Computed values

## K3CrF7 in P4/mbm, spins alternating (100) planes
DFT-HSE06 results
net magnetic moment μ: 0.0 Bohr magnetons per atom

## CdCu3O4 in P3m1
HSE03 results
net magnetic moment μ: 0.4 Bohr magnetons per atom

## Na2Cr9O19 in C2/m
DFT-r2SCAN results
net magnetic moment μ: 0.6 Bohr magnetons per atom

## manganese(II) titanate-II
PBEsol+U results
net magnetic moment μ: 0.0 Bohr magnetons per atom

## Rb2InNiF6 in Fm-3m
PBE+U results
net magnetic moment μ: 0.1 Bohr magnetons per atom

## AgCrTaO4 in P4322
PBE+U results
net magnetic moment μ: 0.0 Bohr magnetons per atom

## cubic antiperovskite Mn3ZnC, spins antiparallel between neighbouring (111) planes
PW91 results
net magnetic moment μ: 0.0 Bohr magnetons per atom
lab value: Mn3ZnC (perovskite, Pm-3m): saturation moment per atom 0.6 μB

## L10 iron palladium
WC results
net magnetic moment μ: 1.7 Bohr magnetons per atom
lab value: FePd (disordered fcc, Fm-3m): saturation moment per atom 1.5 μB (298 K, atomically disordered)

## Sr3RuCoO7 in I4mm
DFT-r2SCAN results
net magnetic moment μ: 0.0 Bohr magnetons per atom

## CoNiGeSi in P4mm, on the lattice of PtNiGeSi
DFT (LDA) results
net magnetic moment μ: 0.0 Bohr magnetons per atom

## RuFe2Pt in P4/mmm
DFT-PBE results
net magnetic moment μ: 0.0 Bohr magnetons per atom

## Mn2Ni in I4/mmm
DFT (LDA) results
remark: not the ground state
net magnetic moment μ: 0.0 Bohr magnetons per atom

## half-Heusler DyNiSb
DFT-PBEsol results
net magnetic moment μ: 1.7 Bohr magnetons per atom

## VRuGe in Ima2
DFT-PBE results
net magnetic moment μ: 0.2 Bohr magnetons per atom

## LaCoCu in Pnma
DFT-PBE results
net magnetic moment μ: 0.0 Bohr magnetons per atom

## MgY2VO6 in P21/c
PBE+U results
net magnetic moment μ: 0.1 Bohr magnetons per atom

## HFeO2 in Pmn21, +6.75% shear strain between [100] and [001]
rSCAN results
net magnetic moment μ: 0.2 Bohr magnetons per atom

## SrMn3Pt4O12 in Im-3
PBE+U results
net magnetic moment μ: 0.2 Bohr magnetons per atom

## W4CoNi in R-3m
DFT-PBE results
net magnetic moment μ: 0.2 Bohr magnetons per atom

## GeCrTe3, nanosheet, +1.6% in-plane biaxial strain
DFT-PBEsol results
net magnetic moment μ: 0.6 Bohr magnetons per atom

## cobalt(II) chloride (CoCl2) in P-3m1
LDA+U results
net magnetic moment μ: 1.0 Bohr magnetons per atom

## FeTi2Te3Se in Cm
vdW-DF-C09 results
net magnetic moment μ: 0.3 Bohr magnetons per atom

## Fe3Pt in P-4m2
DFT-PBEsol results
net magnetic moment μ: 0.0 Bohr magnetons per atom
lab value: Fe0.75Pt0.25 (Pm-3m): saturation moment per atom 2.15 μB

## CoNiAl in Cm, (001) biaxial strain, ε = -1%
DFT (LDA) results
net magnetic moment μ: 0.1 Bohr magnetons per atom